Computed values

## Cr₃Te₄ [R-3]
PBEsol results
bulk modulus K: 52 GPa
experiment: Cr3Te4 (C2/m): bulk modulus 43 GPa (powder, synchrotron XRD in diamond anvil cell to 30 GPa)